Computed values

Compound; Space group; Case; Theory; Remark; Result; experiment
VZn₂AcN₄; I4̄2m; [001] axis strained uniaxially by +1%; DFT (r2SCAN); -; "strain energy 0.319 meV atom⁻¹; uniaxial stress (tension positive) 0.761 GPa"; -
Mg4ZnSe5; R3m; -1.5% uniaxial strain along [1-100]; HISS; -; theoretical VBM–CBM gap 3.38 eV; -
Ca2MgB2O6; C2/m; -; DFT (PBEsol); -; mean bond length between the Ca site and its 9 nearest neighbours 2.535 Å; -
CuCsC₂; P4₂/mmc; [110] axis strained uniaxially by +0.75%; DFT (r2SCAN); -; static relative permittivity 6.7; -
Au₂KCs₃AsP; Pm; -; optB88-vdW; -; "directionally averaged hole effective mass (harmonic mean) 1.440 mₑ; ΔH_mix relative to Cs₃KAu₂P₂ (Pm) and Cs₃KAu₂As₂ (Pm) 3.140 meV atom⁻¹"; -
Y3PtAl3Sn2; P-62m; -; MS2; -; heat of formation -0.85 eV/atom; -
CdCu₂SiSeTe₃; Cm; -; PET-MAD-S 1.6 (machine-learned potential); without LO-TO splitting; maximum zone-center phonon frequency (no LO-TO splitting) 360 1/cm; -
Be₂HgCd₂Se₅; R3m; -; DFT (PBEsol); -; "directionally averaged hole effective mass (harmonic mean) 0.223 mₑ; G_Hill 20.15 GPa; modulus of elasticity (Hill average) 54.01 GPa; elastic constant C11 74.49 GPa; elastic constant C12 40.10 GPa"; -
KCaI2Br; P1; +3% biaxial strain in the (001) plane; hybrid DFT (HSE06); -; theoretical VBM–CBM gap 4.89 eV; -
PdMnSr₄O₆; C2/m; -; GAM; doubtful; volume per atom 16.0 Å³/atom; -
Mo6GaSb; Pm-3; -; PET-OMat-S (machine-learned potential); -; "G_Hill 109.9 GPa; modulus of elasticity (Hill average) 283.2 GPa; elastic constant C11 393.5 GPa; elastic constant C12 137.6 GPa; elastic constant C44 99.29 GPa; Poisson's ratio (Voigt–Reuss–Hill average) 0.288"; -
half-Heusler RhZrSb; -; +0.5% (110) biaxial strain; DD-RSH-CAM; -; theoretical VBM–CBM gap 1.29 eV; -
SnAl₂ZnO₆; P3̄m1; -; HSE06+D3(BJ); -; "theoretical min. direct gap 0.633 eV; directionally averaged hole effective mass (harmonic mean) 1.599 mₑ"; -
chalcopyrite MgSiN2; I-42d; -; PET-MAD-S 1.6+D3(BJ) (machine-learned potential); without LO-TO splitting; maximum zone-center phonon frequency (no LO-TO splitting) 890 1/cm; MgSiN2 (wurtzite-derived orthorhombic, Pna21): highest zone-centre phonon 1026 cm⁻¹ (powder, Raman)
Ta2CrRu; Fm-3m; -; DFT (LDA); -; heat of formation -0.25 eV/atom; -
Cd₃SbBr₂Cl; Pm; -; SCAN; -; theoretical VBM–CBM gap 0.70 eV; -